Calculated properties

## orthorhombic zinc tantalate
r2SCANh results
calculated band gap Eg: 4.4 eV
lab value: band gap 4.36 eV

## CsKIn2Sb8 (C2)
perturbation theory (r2SCAN) results
high-frequency dielectric constant used as input to AMSET: 10.8

## Be2SiS4 (I-4), temperature: 300
r²SCAN results
r2SCAN Boltzmann-transport lattice thermal conductivity κl along the best-conducting direction at 300 K: 36.26 W/m-K
r2SCAN-BTE orientationally averaged lattice thermal conductivity at 300 K in the isotopically pure limit: 35.60 W/m-K
Γ_4ph/Γ_total of heat-carrying phonons at 300 K (r2SCAN, BTE): 3.5 %
Λ50 at 300 K (phonon BTE, r2SCAN): 110.0 nm
a-axis lattice thermal conductivity at 300 K (r2SCAN, phonon BTE): 36.26 W/m-K
r2SCAN lattice thermal conductivity κL in the b direction at 300 K from the phonon Boltzmann equation: 36.26 W/m-K

## In5As3Se3 (Pmm2)
derived from AMSET without the carriers' screening of phonons (r2SCAN's bands fitted to HSE06's, with spin-orbit coupling), and from the phonons' Boltzmann equation (r2SCAN+rVV10) results
n-type zT_max at 600 K with κ_lat extrapolated from 300 K: 0.19

## 2H-MoS2 (P63/mmc), (0001) surface
r2SCAN+D4 results
surface energy per unit area: 0.2 J m-2

## Ni2Te3O8 (P1)
r2SCAN+U results
theoretical density: 5.48 g/cm³

## Nd2WO6 (P212121)
r2SCAN+U results
remark: 4f moments left out
net magnetic moment μ: 0.0 μB per atom

## (011)-oriented orthorhombic BaNi2P4 surface, non-spin-polarized
r²SCAN results
workfunction: 2.6 eV

## delafossite AgScO2 (R-3m), gap: G0W0, wavelength: 193, thickness: 500
r2SCAN with independent particles and G0W0's gap, where absorption reaches 1 per μm results
remark: by direct transitions alone, 0.61 eV above the indirect gap
photon energy at which the absorption coefficient reaches 1 μm⁻¹: 4.35 eV

## Sr3(BO3)P (P63/mmc)
r²SCAN results
net magnetic moment μ: 0.0 μB per atom

## Pb2Bi2Te3Se2 (P-3m1)
HSE06+D3 results
net magnetic moment μ: 0.0 μB per atom

## spinel zinc thioaluminate
HSE results
cell volume per atom: 18 Å^3/atom
lab value: volume 17.88 Å³/atom (diffraction)

## Y3Cu2AuTe6 (P31m), temperature: 300
Boltzmann equation in PET-MAD, on a structure that the potential relaxed and DFT didn't results
average κL at 300 K (MLIP, BTE): 0.89 W/m-K
MLIP-BTE lattice thermal conductivity κL in the best-conducting direction at 300 K: 0.96 W/m-K
LTC in the most thermally resistive direction at 300 K from the phonon Boltzmann equation with MLIP force constants: 0.76 W/m-K
ratio of largest to smallest principal lattice thermal conductivity at 300 K from the phonon Boltzmann equation with a machine-learnt potential: 1.26
isotopically pure mean κL at 300 K (MLIP, BTE): 0.89 W/m-K
average phonon broadening relative to mode frequency at 300 K from the BTE with a machine-learning force field: 4.16 %

## Sr2Ge3O8 (P-3)
r²SCAN results
cell volume per atom: 14 Å^3/atom

## β-titanium(III) chloride
Boltzmann equation in r2SCAN+U+rVV10 results
remark: without scattering by spins
minimum over directions of the lattice thermal conductivity κl at 300 K from Boltzmann transport using r2SCAN with a Hubbard U correction: 0.92 W/m-K
lattice thermal conductivity anisotropy κ_max/κ_min at 300 K (r2SCAN+U, BTE): 15.94
r2SCAN+U BTE lattice thermal conductivity κ_lat at 300 K, averaged over x, y and z: 5.52 W/m-K
average lattice thermal conductivity at 300 K for a grain size of 20 nm (r2SCAN+U+rVV10): 2.9 W/m-K

## Bi12WMo3Te2O36 (P1)
r²SCAN results
cell volume per atom: 14 Å^3/atom